[r2SCAN+U] Sr2MnTiO5 (Ima2): volume = 13.7 Å³ per atom
[r2SCAN] LiCaAs (Pnma): volume = 20.5 Å³ per atom
[r2SCAN] Ag4Bi2O5 (Pnna): volume = 16.5 Å³ per atom [lab value: volume = 16.22 Å³/atom (diffraction)]
[r2SCAN+rVV10] Sr2GeTe2S2 (P2_1/m): volume = 28.7 Å³ per atom